First-principles data

1. X2-Sc2SiO5 in C2/c: an optimally tuned hybrid (PBE-based) calculated difference between the minimum direct gap and the fundamental gap with the optimally tuned hybrid functional 0.00 eV, tuned short-range exact-exchange mixing parameter 27.2 %, second central moment of the Wannier function used in the tuning procedure 1.18 Å²
2. LiNbO3-type MgTiO3 in R3c: DD-RSH-CAM calculated E_g 6.45 eV; vs lab value: MgTiO3 (R-3): band gap = 3.7 eV (298 K)
3. orthorhombic RuY3 in Pnma: PBEsol shear modulus 29 GPa, Young's modulus 76 GPa
4. rhombohedral CuNdO2 in R-3m: HSE06 (remark: 4f levels left out) calculated min. direct gap 3.84 eV, calculated fundamental gap including spin–orbit effects 3.71 eV; vs lab value: optical gap = 3.14 eV (powder)
5. hexagonal Sn2Ti6P in P-62m: the Boltzmann equation for a metal (on r²SCAN's electron-phonon coupling, with PBEsol's spin-orbit correction) 300 K mean free path of conduction electrons 4.0 nm, ρ_ph(300 K) 64.04 micro-ohm cm, electrical resistivity of a square nanowire 8 nm wide at 300 K (r2SCAN, with any SOC correction) 35.9 micro-ohm cm, τ_Drude (300 K, r2SCAN, SOC-corrected where applicable) 13.5 fs, ρ_max/ρ_min over directions (r2SCAN, SOC-corrected where applicable) 4.88, phonon-limited resistivity at 300 K along the most conductive direction (r2SCAN, with any spin-orbit correction) 30.09 micro-ohm cm
6. G-phase Ni16Mn6Si7: r²SCAN, with independent particles imaginary refractive index k of the film at 365 nm 2.61, Re(ñ) of the film at 365 nm 2.02
7. trigonal Zn7MgO8 in P3m1: r²SCAN+rVV10 hydrostatic charge constant (d_h) 0.4 pC/N, lowest eigenvalue of the piezoelectric strain tensor d_3jk (field along polar axis 3) -6.5 pC/N, max. piezoelectric shear coefficient d_shear 18.5 pC/N, maximum thickness-shear electromechanical coupling coefficient k² 17.6 %
8. orthorhombic AlBa2LiSi2 in Ibam: r²SCAN+rVV10 density ρ 3.86 g/cm^3, ΔE vs. competing phases -36 meV per atom, cohesive energy 3.73 eV per atom, N(E_F) 0.08 per eV per atom